First-principles data

- GeSc2SeTe3 (Imm2): DFT (PBE) mean electron effective mass 0.45 electron masses
- HfPtS2Se2 (Pm): PBE+D3(BJ) (remark: doubtful) mean electronic relative permittivity 15.08, long-wavelength refractive index (mean over directions) 3.883
- iridium dioxide (P4_2/mnm): MACE-MPA-0 (machine-learned potential) lowest optical phonon at the zone centre (negative if imaginary) 132.2 cm⁻¹
- Al2NP (P-4m2), using the Ga2NP cell parameters: MACE-MPA-0 (machine-learned potential) lowest optical phonon at the zone centre (negative if imaginary) 192.0 cm⁻¹
- GaBiO4 (P3_121): PBE0@PBE computed smallest direct gap 3.122 eV
- Ba2LaSbO6 (R-3), biaxial ε∥ = -2%, (0001) plane: DFT (PBE) (remark: doubtful) hole mass (harmonic mean over directions) 7.040 m_e
- HfNi4As2 (P42/mnm): DFT (PBE) largest spin moment on one atom 0.000 μB
- CaPbCl4 (P4/nmm): revTPSS (remark: doubtful: it includes the strain energy of another functional's geometry) formation energy -1.6 eV per atom
- TiVO4 (Cmmm), ε_[001] = +0.5%, uniaxial: DFT (PBEsol) volume 10 Å³ per atom
- wurtzite indium(III) arsenide, (11-20) in-plane biaxial strain of +1%, no out-of-plane cell relaxation: DFT-LDA lowest optical phonon at the zone centre (negative if imaginary) 40.67 cm⁻¹
- HfZr2N3 (P-3m1): DFT (PBEsol) volume 12 Å³ per atom
- β-titanium: DFT (PBE) density of states within about 0.2 eV of the Fermi level 2.309 states/eV per atom, mean Fermi velocity 2.937 10⁵ m/s
- La3YO6 (R-3), -2% biaxial strain in the (0001) plane: DFT (PBE) (remark: doubtful) hole mass (harmonic mean over directions) 4.610 m_e
- lithium metaborate (P2_1/c), 2 GPa: PET-OMAD-S (machine-learned potential) volume 9 Å³ per atom [measured: LiBO2 (P21/c) at ambient pressure: volume 9.26 Å³/atom (diffraction)]
- Fe2Co2PtNi (P4mm), biaxial ε∥ = +2.4%, (001) plane: EAM (force field) energy relative to the unstrained cell 6.676 meV/atom, mean in-plane stress, positive in tension 3.883 GPa
- AgCu2AuSn2 (I4mm): r2SCAN meta-GGA density of states within about 0.2 eV of the Fermi level 0.299 states/eV per atom
- CsLiS (P6_3/mmc): PET-OMAD-S+D3(BJ) (machine-learned potential) lowest optical phonon at the zone centre (negative if imaginary) 46.59 cm⁻¹
- V3TlO7 (P2_1/m): PBE+U formation energy -2.2 eV per atom
- Pt2Mo-type VNi2 (Immm): DFT (PBE) density of states within about 0.2 eV of the Fermi level 0.854 states/eV per atom, mean Fermi velocity 3.487 10⁵ m/s
- VCr3Si4 (R3), (0001) in-plane biaxial strain of +2.4%, no out-of-plane cell relaxation: DFT-LDA density of states within about 0.2 eV of the Fermi level 0.933 states/eV per atom, energy relative to the unstrained cell 21.00 meV/atom, mean in-plane stress, positive in tension 11.07 GPa
- Pb2CdSe3 (Immm): PET-OMat-S (machine-learned potential) volume 28 Å³ per atom
- Nb3Si (I-4): AM05 density of states within about 0.4 eV of the Fermi level 0.820 states/eV per atom
- HfSnS4 (Cmmm), biaxial ε∥ = +0.75%, (001) plane: WC density of states within about 0.2 eV of the Fermi level 0.085 states/eV per atom
- zinc-blende SiGe (F-43m): GW (G0W0@PBE) computed band gap 1.1 eV [measured: Si0.5Ge0.5 (alloy, amorphous): optical gap 1.45 eV (film, hydrogenated a-Si,Ge:H, about 50 at.% Ge, glow discharge, Tauc plot)]